Calculated properties

When CdPd5As in P4/mmm is calculated with r2SCAN meta-GGA, the volume is 16.1 Å³/atom. When CuAg2C3N3Se2S in Cm, No. 8 is calculated with DFT-LDA, the volume is 20.6 Å³/atom. When CaHfF6 in Fm-3m is calculated with HSE06 hybrid DFT, the volume is 19.3 Å³/atom. We ran DFT (PBEsol) on the tantalum niobium vanadium nitride Ta2Nb3VN6 in P-6m2, No. 187 and found that its volume is 10.1 Å³/atom. When the La-Cu-Au compound LaCuAu2 in I4/mmm, No. 139 is calculated with HSE06 hybrid DFT, the volume is 21.8 Å³/atom. When the cesium palladium cobalt sulfide Cs2Pd2CoS4 in Fmmm, No. 69 is calculated with DFT (PBEsol), the volume is 25.2 Å³/atom. When MgLaLuSiO6 in R3 is calculated with DFT (PBEsol), the volume is 10.6 Å³/atom. We ran r²SCAN+rVV10 on TlCl in Cmcm and found that its volume is 29.4 Å³/atom. When TlCl (Pm-3m) is measured, the volume is 29.68 Å³/atom (diffraction). We ran HSEsol on half-Heusler NaCdAs and found that its volume is 22.7 Å³/atom. Measurements on NaCdAs (Pnma) find a volume of 22.71 Å³/atom (diffraction). We ran PBEsol+SOC on BaTe3 in P-421m and found that its volume is 33.0 Å³/atom. We ran r²SCAN+rVV10 on monoclinic Cu2SiS3 in Cc and found that its volume is 17.2 Å³/atom. When MgYGaGe2 in P3m1 is calculated with MACE-MPA-0 (machine-learned potential), the volume is 22.3 Å³/atom. When Sr2Cr3As2O2 in I-4m2, No. 119 (-3% isotropic strain within the (001) plane) is calculated with DFT (PBEsol), the volume is 15.8 Å³/atom. When the Mg-Rh compound MgRh5 in P-62m, No. 189 (+2% isotropic strain within the (0001) plane) is calculated with MACE-MPA-0 (machine-learned potential), the volume is 14.7 Å³/atom. We ran rVV10 on the indium gallium selenide InGaSe2 in P3m1, No. 156 (at 2 GPa) and found that its volume is 26.5 Å³/atom. When the Ca-Sc-Ta-Cu compound CaScTaCu2 in I-4m2, No. 119 is calculated with rSCAN, the volume is 20.2 Å³/atom.